{"formula": "trigonal AlGaInN3", "sg": "P3m1, trigonal", "xc": "PET-MAD-S 1.6+D3(BJ) (machine-learned potential)", "elastic constant C44 [GPa]": 70.30, "Poisson's ratio (Hill average)": 0.291, "Vickers hardness (empirical estimate) [GPa]": 13.20, "longitudinal speed of sound in a polycrystal [km/s]": 7.214, "transverse speed of sound in a polycrystal [km/s]": 3.914, "elastic Debye temperature [K]": 563.3}
{"formula": "trigonal C2WZr", "sg": "P3m1, trigonal", "xc": "MACE-MPA-0 (machine-learned potential)", "elastic constant C44 [GPa]": 60.36}
{"formula": "MoTaCSi", "sg": "R3m", "xc": "SevenNet-l3i5 (machine-learned potential)", "elastic constant C44 [GPa]": 83.77, "Poisson's ratio (Hill average)": 0.342, "longitudinal speed of sound in a polycrystal [km/s]": 5.390, "transverse speed of sound in a polycrystal [km/s]": 2.642, "elastic Debye temperature [K]": 370.9}
{"formula": "InAlO3", "sg": "R3c", "xc": "SevenNet-l3i5 (machine-learned potential)", "elastic constant C44 [GPa]": 83.13, "Poisson's ratio (Hill average)": 0.268, "longitudinal speed of sound in a polycrystal [km/s]": 6.969, "transverse speed of sound in a polycrystal [km/s]": 3.925, "elastic Debye temperature [K]": 592.5}
{"formula": "trigonal IPZn2", "sg": "P3m1, trigonal", "xc": "MACE-MPA-0+D3(BJ) (machine-learned potential)", "elastic constant C44 [GPa]": 2.08, "Poisson's ratio (Hill average)": 0.388, "longitudinal speed of sound in a polycrystal [km/s]": 3.323, "transverse speed of sound in a polycrystal [km/s]": 1.422, "elastic Debye temperature [K]": 162.9}
{"formula": "Ga3AsSb2", "sg": "P3m1", "xc": "GGA-PBEsol", "remark": "doubtful", "elastic constant C44 [GPa]": 26.75, "Poisson's ratio (Hill average)": 0.251, "Vickers hardness (empirical estimate) [GPa]": 5.039, "longitudinal speed of sound in a polycrystal [km/s]": 4.270, "transverse speed of sound in a polycrystal [km/s]": 2.464, "elastic Debye temperature [K]": 272.9}
{"formula": "trigonal Hg2Mg2Se3Te", "sg": "P3m1, trigonal", "xc": "PET-MAD-S 1.6 (machine-learned potential)", "elastic constant C44 [GPa]": 10.55, "Poisson's ratio (Hill average)": 0.361, "longitudinal speed of sound in a polycrystal [km/s]": 3.300, "transverse speed of sound in a polycrystal [km/s]": 1.540, "elastic Debye temperature [K]": 166.6}
{"formula": "tetragonal C2TiW", "sg": "P4/mmm, tetragonal", "xc": "SevenNet-0 (machine-learned potential)", "elastic constant C44 [GPa]": 70.13, "Poisson's ratio (Hill average)": 0.376, "longitudinal speed of sound in a polycrystal [km/s]": 6.729, "transverse speed of sound in a polycrystal [km/s]": 3.001, "elastic Debye temperature [K]": 463.1}
{"formula": "trigonal CrMo3N4", "sg": "P-3m1, trigonal", "xc": "MACE-MPA-0 (machine-learned potential)", "elastic constant C44 [GPa]": 189.6, "Poisson's ratio (Hill average)": 0.298, "longitudinal speed of sound in a polycrystal [km/s]": 8.844, "transverse speed of sound in a polycrystal [km/s]": 4.742, "elastic Debye temperature [K]": 741.0}
{"formula": "cinnabar-type HgTe", "xc": "optB88-vdW", "elastic constant C44 [GPa]": 15.55, "Poisson's ratio (Hill average)": 0.283, "longitudinal speed of sound in a polycrystal [km/s]": 2.155, "transverse speed of sound in a polycrystal [km/s]": 1.185, "elastic Debye temperature [K]": 122.5, "measured": "HgTe (F-43m): Poisson's ratio = 0.344 (isotropic average of measured elastic constants), longitudinal speed of sound = 2.76 km/s (298 K); HgTe (sphalerite, F-43m): Debye temperature = 142 K (0 K)"}
{"formula": "rhombohedral GeMgO3", "sg": "R32, rhombohedral", "xc": "MACE-MPA-0+D3(BJ) (machine-learned potential)", "elastic constant C44 [GPa]": 98.02, "Poisson's ratio (Hill average)": 0.261, "longitudinal speed of sound in a polycrystal [km/s]": 7.872, "transverse speed of sound in a polycrystal [km/s]": 4.480, "elastic Debye temperature [K]": 692.8, "measured": "GeMgO3 (ilmenite structure, R-3): longitudinal speed of sound = 7.97 km/s (polycrystal), transverse speed of sound = 4.21 km/s (polycrystal)"}
{"formula": "In2GaNSb2", "sg": "P3m1", "xc": "PET-OMat-S (machine-learned potential)", "elastic constant C44 [GPa]": 16.81, "Poisson's ratio (Hill average)": 0.335, "longitudinal speed of sound in a polycrystal [km/s]": 3.457, "transverse speed of sound in a polycrystal [km/s]": 1.722, "elastic Debye temperature [K]": 191.9}
{"formula": "rhombohedral C2HfN3Nb4", "sg": "R-3m, rhombohedral", "xc": "PET-MAD-S 1.6 (machine-learned potential)", "elastic constant C44 [GPa]": 161.4}
{"formula": "CsRbMgSe2", "sg": "P-4m2", "xc": "PET-OMat-S+D3(BJ) (machine-learned potential)", "elastic constant C44 [GPa]": 9.33, "Poisson's ratio (Hill average)": 0.331, "longitudinal speed of sound in a polycrystal [km/s]": 3.161, "transverse speed of sound in a polycrystal [km/s]": 1.587, "elastic Debye temperature [K]": 162.6}
{"formula": "trigonal AgCoCu", "sg": "P3m1, trigonal", "xc": "MACE-MPA-0 (machine-learned potential)", "elastic constant C44 [GPa]": 34.81}
{"formula": "rocksalt CTa", "xc": "GGA-PBEsol", "elastic constant C44 [GPa]": 183.8, "Poisson's ratio (Hill average)": 0.226, "longitudinal speed of sound in a polycrystal [km/s]": 6.692, "transverse speed of sound in a polycrystal [km/s]": 3.983, "elastic Debye temperature [K]": 591.3, "measured": "C44 = 153 GPa (B1, single crystal, ultrasonics), Poisson's ratio = 0.24 (experiment of Brown et al. 1966), Debye temperature = 572 K (NaCl type, from elastic constants)"}
{"formula": "trigonal Ge3SSeTe", "sg": "P3m1, trigonal", "xc": "SevenNet-l3i5 (machine-learned potential)", "remark": "doubtful: it relaxed to a cell whose proportions differ from the given one's by over 8%", "elastic constant C44 [GPa]": 2.09, "Poisson's ratio (Hill average)": 0.376, "longitudinal speed of sound in a polycrystal [km/s]": 2.481, "transverse speed of sound in a polycrystal [km/s]": 1.105, "elastic Debye temperature [K]": 127.3}
{"formula": "tetragonal RhRuTi2", "sg": "P4/mmm, tetragonal", "xc": "PET-OMat-S (machine-learned potential)", "elastic constant C44 [GPa]": 66.23, "Poisson's ratio (Hill average)": 0.353, "longitudinal speed of sound in a polycrystal [km/s]": 5.697, "transverse speed of sound in a polycrystal [km/s]": 2.718, "elastic Debye temperature [K]": 371.0}
{"formula": "tetragonal InN2Sc", "sg": "P4/mmm, tetragonal", "xc": "PET-OMat-S+D3(BJ) (machine-learned potential)", "elastic constant C44 [GPa]": 121.2, "Poisson's ratio (Hill average)": 0.236, "longitudinal speed of sound in a polycrystal [km/s]": 7.274, "transverse speed of sound in a polycrystal [km/s]": 4.274, "elastic Debye temperature [K]": 615.7}
{"formula": "rhombohedral CdNiO2", "sg": "R-3m, rhombohedral", "xc": "PET-OMat-S (machine-learned potential)", "elastic constant C44 [GPa]": 57.97}
{"formula": "tetragonal CoFe2Ni", "sg": "I4/mmm, tetragonal", "xc": "EAM (force field)", "elastic constant C44 [GPa]": 97.00, "Poisson's ratio (Hill average)": 0.354, "longitudinal speed of sound in a polycrystal [km/s]": 4.893, "transverse speed of sound in a polycrystal [km/s]": 2.327, "elastic Debye temperature [K]": 346.6}
{"formula": "trigonal Ga2SeTe", "sg": "P3m1, trigonal", "xc": "MACE-MPA-0+D3(BJ) (machine-learned potential)", "elastic constant C44 [GPa]": 13.27, "Poisson's ratio (Hill average)": 0.250}
{"formula": "rhombohedral CdPbTe2", "sg": "R-3m, rhombohedral", "xc": "PET-MAD-S 1.6 (machine-learned potential)", "elastic constant C44 [GPa]": 21.15, "Poisson's ratio (Hill average)": 0.320, "longitudinal speed of sound in a polycrystal [km/s]": 2.974, "transverse speed of sound in a polycrystal [km/s]": 1.530, "elastic Debye temperature [K]": 161.6}
{"formula": "tetragonal Hg3S2Te", "sg": "I-4m2, tetragonal", "case": "keeping the Cd3S2Te lattice", "xc": "GGA-PBE", "elastic constant C44 [GPa]": 10.37, "Poisson's ratio (Hill average)": 0.402, "longitudinal speed of sound in a polycrystal [km/s]": 2.917, "transverse speed of sound in a polycrystal [km/s]": 1.184, "elastic Debye temperature [K]": 129.6}